Computed values

Calculations on a 2D sheet of ordered GeTe0.75Se0.25 with PBE yield an IP of 4.32 eV.
Calculations on rock-salt calcium monoselenide in Fm-3m, no. 225 with GW (G0W0 from PBE) yield a calculated energy gap of 3.51 eV. When it is measured, the band gap is 3.85 eV.